We ran B3LYP on Mo (Im-3m) and found that its magnetic moment per atom is 0.00 μB per atom.
When manganese selenophosphate (No. 148) is calculated with LDA (remark: in its own antiferromagnetic order), the magnetic moment per atom is 0.00 μB per atom.
When GdPt (No. 62) is calculated with r2SCANh, the magnetic moment per atom is 3.61 μB per atom. When GdPt (Pnma) is measured, the saturation moment per atom is 3.35 μB (polycrystal, 4.2 K, spontaneous magnetization).
We ran vdW-DF2 on dimolybdenum nitride (No. 141) and found that its magnetic moment per atom is 0.00 μB per atom.
We ran optB86b-vdW on cobalt gallate (No. 74) (remark: in its own antiferromagnetic order) and found that its magnetic moment per atom is 0.00 μB per atom.
We ran vdW-DF2 on NbCo3 (P63mc) and found that its magnetic moment per atom is 0.58 μB per atom. Measurements on NbCo3 (C15, Fd-3m) find a saturation moment per atom of 0.128 μB.
We ran r2SCAN+D4 on Ba<sub>2</sub>EuSbO<sub>6</sub> (No. 225) and found that its magnetic moment per atom is 0.60 μB per atom.
When perovskite NaOsO<sub>3</sub> is calculated with vdW-DF2 (remark: in its own antiferromagnetic order), the magnetic moment per atom is 0.00 μB per atom.
When Y-124 (No. 65) is calculated with LAK (remark: in its own antiferromagnetic order), the magnetic moment per atom is 0.00 μB per atom.
When heazlewoodite (trinickel disulphide) is calculated with OFR2, the magnetic moment per atom is 0.00 μB per atom.
We ran rVV10 on lithium gadolinium tetrafluoride (No. 88) and found that its magnetic moment per atom is 1.17 μB per atom.
When KEuPSe4 (P21/m) is calculated with RPBE (remark: in its own antiferromagnetic order), the magnetic moment per atom is 0.00 μB per atom.
When Mo<sub>5</sub>Ge<sub>3</sub> (No. 193) is calculated with revPBE+D3, the magnetic moment per atom is 0.00 μB per atom.
When hexagonal Pd<sub>2</sub>Ge (No. 189) is calculated with r2SCAN+D4, the magnetic moment per atom is 0.00 μB per atom.
When AlB2-type VB2 (P6/mmm) is calculated with vdW-DF3-opt2, the magnetic moment per atom is 0.00 μB per atom.
We ran PBEsol on chromic bromide (No. 148) and found that its magnetic moment per atom is 0.75 μB per atom. When it is measured, the saturation moment per atom is 0.7125 μB (single crystal, 2 K, magnetometry).
When rutile-type iridium(IV) oxide is calculated with B3LYP, the magnetic moment per atom is 0.08 μB per atom.
When Gd3Ga5O12 (Ia-3d) is calculated with PBE+D3 (remark: in its own antiferromagnetic order), the magnetic moment per atom is 0.00 μB per atom.
We ran PBE+D3 on tetragonal pentavanadium trisilicide and found that its magnetic moment per atom is 0.00 μB per atom.
We ran B3LYP on Eu<sub>3</sub>Sb<sub>4</sub>S<sub>9</sub> (No. 62) (remark: it relaxed far from the starting structure) and found that its magnetic moment per atom is 1.31 μB per atom.
When hcp elemental gadolinium is calculated with PBE+D3 (remark: in its own antiferromagnetic order), the magnetic moment per atom is 0.00 μB per atom. Experimentally, Gd (P63/mmc) has a saturation moment per atom of 7.63 μB (low-temperature saturation magnetization).
When spinel ZnCr<sub>2</sub>Se<sub>4</sub> is calculated with HSE06, the magnetic moment per atom is 0.86 μB per atom. Experimentally, it has a saturation moment per atom of 0.8571 μB (spinel, 2 K, magnetisation).
We ran r2SCAN on rock-salt cobaltous oxide (No. 225) (remark: in its own antiferromagnetic order) and found that its magnetic moment per atom is 0.00 μB per atom.
When titanium(III) oxide chloride (No. 59) is calculated with optB86b-vdW, the magnetic moment per atom is 0.00 μB per atom.